Simulation summary

crystal; space group; system; theory; remark; result; measured
Na2OsCl6; R-3; -1.5% biaxial strain in the (0001) plane; HSE06 hybrid DFT; -; largest single-site spin moment (m_max) 1.619 μ_B; -
TiSn3S6Se2; C2; -; PET-OMat-S (machine-learned potential); -; V/N 24 A^3/atom; -
Cu2CoSnSe4; I-42m; -; DFT (PBEsol); -; V/N 22 A^3/atom; volume = 22.72 Å³/atom (diffraction)
AuAg3Ti4Zr4; #107; -; SOGGA; -; formation energy from the elements -0.2 eV/atom; -
LuGe3O6H3; #160; -; vdW-DF-cx; -; electron effective mass m* 0.88 m_e; -
MnRu2Ga; R-3m; -; r2SCAN meta-GGA; -; "unit-cell parameter a 4.217 Å; c-axis length 10.30 Å; theoretical density 10.26 g/cm³; average nearest-neighbor distance ⟨dNN⟩ 2.576 Å; shortest Ga–neighbor distance in the first coordination shell 2.576 Å; distance from gallium to the furthest atom in its first coordination sphere 2.581 Å"; -
Ru2Bi3ScO9; #12; -; SevenNet-0 (machine-learned potential); -; V/N 14 A^3/atom; -
SnAg2Au2; #15; -; optB86b-vdW; doubtful: it includes the strain energy of another functional's geometry; formation energy from the elements -0.1 eV/atom; -
Ag7Mo; #139; -; vdW-DF2; not the ground state; theoretical Eg 0.0 eV; -
Hf4Si5Ge3; #8; -; HSE06 hybrid DFT; -; mean density of states in a window of roughly ±0.4 eV centred on EF 0.248 states/eV per atom; -
In3Te4; R-3m; -; HSE06+D3(BJ); -; mean density of states in a window of roughly ±0.2 eV centred on EF 0.181 states/eV per atom; -
VIr; Pm-3m; -; r2SCAN meta-GGA; -; formation energy from the elements -0.4 eV/atom; -
C3H6N2S; P21/c; at 2 GPa; HSE06+D3(BJ); "doubtful: the cell isn't fully relaxed; without LO-TO splitting"; highest phonon wavenumber at q = 0 (without LO–TO splitting) 3581 cm^-1; -
SbBiTe3; C2/m; -; PET-MAD-S 1.6 (machine-learned potential); doubtful: it includes the strain energy of another functional's geometry; formation energy from the elements -0.2 eV/atom; -
Ni3CoCa2; #12; -; DFT (PBEsol); -; "polycrystalline P-wave velocity 5.281 km s⁻¹; transverse acoustic velocity vT in polycrystalline form 2.862 km s⁻¹; Debye temperature (elastic) 388.5 K"; -
AlCo3Mn2; #65; +0.5% uniaxial strain parallel to [001]; DFT (PBEsol); -; "unit-cell parameter a 3.945 Å; b 11.85 Å; c-axis length 2.856 Å; theoretical density 7.805 g/cm³; average nearest-neighbor distance ⟨dNN⟩ 2.423 Å; shortest Al–neighbor distance in the first coordination shell 2.435 Å"; -
RbK4AgAs2; R-3m; -; HSE06 hybrid DFT; -; "theoretical density 3.093 g/cm³; average nearest-neighbor distance ⟨dNN⟩ 3.120 Å; unit-cell parameter a 5.770 Å; c-axis length 27.91 Å; average distance from the Ag site to its 2 nearest neighbors 2.523 Å"; -
Cu4Pt5Ni; #123; -; HSE06 hybrid DFT; -; "mean density of states in a window of roughly ±0.2 eV centred on EF 0.403 states/eV per atom; degree of spin polarisation around EF -12.41 %; largest single-site spin moment (m_max) 1.383 μ_B"; -
Al4GaAs5; #119; +1% uniaxial strain parallel to [110]; HSE06 hybrid DFT; -; "theoretical smallest direct gap 2.115 eV; hole effective mass (harmonic mean over directions) 0.233 m_e; E(ε) − E(0) 0.525 meV atom⁻¹; axial stress under uniaxial loading (tensile positive) 0.846 GPa"; -
SrNiCuAu; Pm; -; DFT-LDA; -; mean density of states in a window of roughly ±0.2 eV centred on EF 0.476 states/eV per atom; -
Zn4Ag4Bi3Sb; I4mm; -; HSE06 hybrid DFT; doubtful: it relaxed to a cell whose proportions differ from the given one's by over 8%; formation energy from the elements 0.1 eV/atom; -
AgCuSbO3; #7; pressure: 10 GPa; r²SCAN50+SOC; -; theoretical smallest direct gap 5.635 eV; -
WAs; I41md; on the lattice of TaAs; r2SCAN meta-GGA; -; theoretical Eg 0.0 eV; -
C5H8Te3; #15; pressure: 2 GPa; r²SCAN+D3(BJ); -; V/N 13 A^3/atom; -